Simulation summary

scheelite lanthanum niobate
functional: HSE
theoretical Eg: 5.77 eV
expt.: LaNbO4 (monoclinic fergusonite, C2/c): band gap 4.35 eV (powder, UV-vis diffuse reflectance)

Pb2SiGe3 [No. 156]
functional: HSE
theoretical Eg: 0.00 eV

diamond cubic tin, -1% isotropic strain within the (110) plane
functional: HSE
theoretical Eg: 0.00 eV
expt.: unstrained Sn (α, Fd-3m): band gap 0.0 eV (300 K)

Mg2BN2Br [No. 15], under 8 GPa pressure
functional: TASK
theoretical Eg: 5.73 eV

InGa5Sb6 [No. 156]
functional: revPBE0
theoretical Eg: 1.03 eV

CaLa2Cu [No. 99]
functional: HISS
theoretical Eg: 0.00 eV

halite (sodium chloride), +2.4% (110) biaxial strain, out-of-plane dimension fixed
functional: DD-RSH-CAM
theoretical Eg: 8.55 eV
expt.: unstrained NaCl (NaCl type, Fm-3m): band gap 8.5 eV

wurtzite beryllium oxide
functional: revPBE0
theoretical Eg: 10.32 eV
expt.: band gap 10.6 eV (wurtzite)

GaAl3N4 [No. 31]
functional: BEEF-vdW
theoretical Eg: 3.54 eV
expt.: Al0.75Ga0.25N (alloy, wurtzite, P63mc): band gap 5.25 eV (film, 300 K, deep-UV photoluminescence)

Cs2Rb2AuBr3 [No. 65]
functional: HSE
theoretical Eg: 3.95 eV

In3Ga2As4Sb [R3m]
functional: rSCAN
theoretical Eg: 0.00 eV

BiY3Se6 [Pm]
functional: DFT-LDA
theoretical Eg: 1.40 eV

Si3C [No. 31], -1.5% (100) biaxial strain, out-of-plane dimension fixed
functional: GGA-PBEsol
theoretical Eg: 0.00 eV

Na2AlI3 [No. 71]
functional: HSE
theoretical Eg: 2.45 eV

Pb2ZnSSe2 [No. 44]
functional: TM
theoretical Eg: 0.00 eV

Po3TeSe8 [No. 10]
functional: rVV10
theoretical Eg: 0.00 eV